Computed values

compound; symmetry; case; measured; method; remark; result
orthorhombic LuFeO3; Pnma; (100) surface, 11.0 Å film; -; r²SCAN; -; conduction band minimum below the vacuum level 4.46 eV
LiBr; -; (11-20) film, ≈8 Å thick, Br → Cl substitution at the outermost Br sites; -; HSE; -; ionisation energy 8.04 eV
Rh2Ce3; R-3; -; -; GGA-PBEsol; -; "unit-cell parameter a 8.558 Å; lattice constant c 15.92 Å; ρ 9.265 g/cm³; average nearest-neighbor distance ⟨d_NN⟩ 2.756 Å; minimum distance between any two atoms 2.725 Å"
HgCd4S2Se3; P1; Cl on the S site (next to 4 Cd), 1 in every 6 substituted; -; HSE; -; "computed largest energy gap near the Fermi level 1.112 eV; computed electronic gap between occupied and empty levels 0.000 eV"
Ta4SiSe8(001) surface; F-43m; 15.5 Å thick layer; -; MVS; -; electron work function 4.04 eV
Mo2WZrS8; P-6m2; -; -; PBEsol+DMFT; -; "largest long-lived d-shell local moment in the paramagnetic state 0.000 μB; max. instantaneous d moment 1.738 μB"
ZnK2Ge2O6; C2221; Hg on the Zn site, 1 in every 4 substituted; -; mTASK; -; "computed largest energy gap near the Fermi level 4.204 eV; computed electronic gap between occupied and empty levels 4.204 eV"
ordered Mg0.375Zn0.625S; P3m1; As on the S site (site 5 of 8), 1 in every 24 substituted; -; r2SCAN+D3(BJ); doubtful: it includes the strain energy of another functional's geometry; energy of substitution 3.92 eV
Sn2Ge3SiN8; R3m; neutral Ge vacancy defect, 28-atom simulation cell; -; TASK; -; "M_tot per cell 4 μB; maximum site-projected spin moment 0.624 μB"
natisite-type TiNa2GeO5; -; -; -; vdW-DF; -; "computed largest energy gap near the Fermi level 3.405 eV; computed electronic gap between occupied and empty levels 3.405 eV"
PdZrGe(010) surface; P21/m; 3.9 Å thick layer; -; v2-sregTM; -; conduction band minimum below the vacuum level 4.40 eV
Al2GaIn3P6; Pm; neutral P vacancy defect (site 6 of 6), 24-atom simulation cell; -; HSEsol; -; "computed largest energy gap near the Fermi level 0.628 eV; computed electronic gap between occupied and empty levels 0.000 eV"
MgLa3Al2; P4/mmm; Zn substituting for Al, 1 in 8; -; DFT-LDA; -; average DOS within approximately ±0.4 eV of the Fermi level 0.841 states/eV per atom
SnAsTe3; R3m; sheet, 3 layers thick; -; r2SCAN+rVV10; -; electron work function 4.99 eV
TiSiO4; -; (010) film, thickness ≈ 9 Å, indices referred to the ordered cell, Se substituted for the outermost O; -; HISS; doubtful: the run may have ended in a false, metastable or unconverged electronic or spin state; computed bandgap energy 0.00 eV
orthorhombic perovskite ZnGeO3; -; -; -; mBEEF; -; "computed largest energy gap near the Fermi level 2.651 eV; computed electronic gap between occupied and empty levels 2.651 eV"
GaNi3LaB; P-31m; neutral antisite Ga on the B sublattice, 36-atom simulation cell; -; r²SCAN; -; average DOS within approximately ±0.4 eV of the Fermi level 0.598 states/eV per atom
InAs(001) surface; P42/mnm; 8.6 Å thick layer; bulk InAs (cubic, F-43m): band gap = 0.36 eV (300 K); HSEsol; -; computed minimum direct band gap 1.288 eV
VW3Rh8; C2/m; -; -; GGA-PBEsol; doubtful: it relaxed to a cell whose proportions differ from the given one's by over 8%; K_0 285 GPa
KCN; Pmmn; (001) surface, 5.3 Å film; -; r2SCAN+rVV10; doubtful: it includes the strain energy of another functional's geometry; surface energy γ 0.34 J m⁻²
NiRu3Mo2(11-20) surface; P3m1; 4.1 Å thick layer; -; GGA-PBEsol; -; electron work function 4.34 eV
TaNO; C2/m; -; optical gap = 2.15 eV (roughly, at an unstated temperature); HSE06@PBE; -; computed bandgap energy 3.55 eV
MnMgGe; P4/nmm; -; -; GGA-PBEsol; -; magnetic moment per atom 0.64 μ_B/atom
Zn3Hg2S4Se; Cm; -; -; GGA-PBEsol; -; K_0 68 GPa